First-principles data

HSE gives AgInSn2S6 (No. 12) a theoretical E_g^dir of 2.31 eV and a calculated density of 4.44 g/cm³.

HSE gives Mg3P2 (No. 12) a theoretical E_g^dir of 2.51 eV. Measurements on Mg3P2 (Ia-3) find a band gap of 1.6 eV (approximate value).

HSE predicts that Cd5OS4 (No. 119) has a theoretical E_g^dir of 1.74 eV.

r²SCAN predicts that GeSi2O6 (No. 121) has a theoretical E_g^dir of 5.86 eV.

HSE predicts that NaBeBP2 (I-4m2) has a theoretical E_g^dir of 1.06 eV.

r²SCAN predicts that GaMoO3 (P-1) has a theoretical E_g^dir of 1.98 eV.

r2SCAN+rVV10 predicts that Mn2Ga2S5 (No. 164) has a theoretical E_g^dir of 1.03 eV. Measurements on Mn2Ga2S5 (P-3m1) find a smallest direct gap of 1.92 eV (powder, diffuse reflectance).

HSE predicts that Rb2Nb3Tc3Te6 (No. 6) has a theoretical E_g^dir of 0.87 eV.

HSE predicts that LiMgVO4 (No. 63) has a theoretical E_g^dir of 5.20 eV. In the lab, it shows a band gap of 3.43 eV (powder, UV-Vis diffuse reflectance).

r2SCAN+U gives LiMn3O6 (No. 8) a theoretical E_g^dir of 1.05 eV.

HSE predicts that Ta3O7F (Cmm2) has a theoretical E_g^dir of 4.63 eV.

PBE0 gives Rb2AgFeCl6 (No. 225) a theoretical E_g^dir of 3.00 eV and a calculated density of 3.39 g/cm³.

r2SCAN+rVV10 gives FeCrO2(OH)2 (P21/c) a theoretical E_g^dir of 1.02 eV.

HSE predicts that corundum-type In2O3 (No. 167) has a theoretical E_g^dir of 2.74 eV. Experimentally, In2O3 (bixbyite, Ia-3) has a band gap of 2.9 eV (direct).

HSE predicts that AuI2 (No. 15) has a theoretical E_g^dir of 1.01 eV.

r²SCAN predicts that LiIrS2 (No. 164) has a theoretical E_g^dir of 1.53 eV.

r2SCAN+rVV10 predicts that RaBaTe2 (No. 166) has a theoretical E_g^dir of 2.32 eV.

r²SCAN gives Ba3SrTa2O9 (No. 150) a theoretical E_g^dir of 4.10 eV.

HSE predicts that Li4AlSbO6 (No. 5) has a theoretical E_g^dir of 6.20 eV.

HSEsol gives SrCuScTe3 (No. 63) a theoretical E_g^dir of 1.14 eV, a theoretical electronic band gap E_g with SOC included of 0.56 eV, a calculated density of 5.94 g/cm³ and an energy above the lowest-energy combination of other phases of -17 meV/atom.

r²SCAN predicts that Cs3CuO3 (No. 12) has a theoretical E_g^dir of 1.53 eV.

r2SCAN+rVV10 gives TlScZrS6 (No. 12) a theoretical E_g^dir of 1.29 eV.

r2SCAN+rVV10 predicts that Cu5O2Cl6 (No. 2) has a theoretical E_g^dir of 0.70 eV.

HSE gives Ba2SrWO6 (No. 87) a theoretical E_g^dir of 4.45 eV.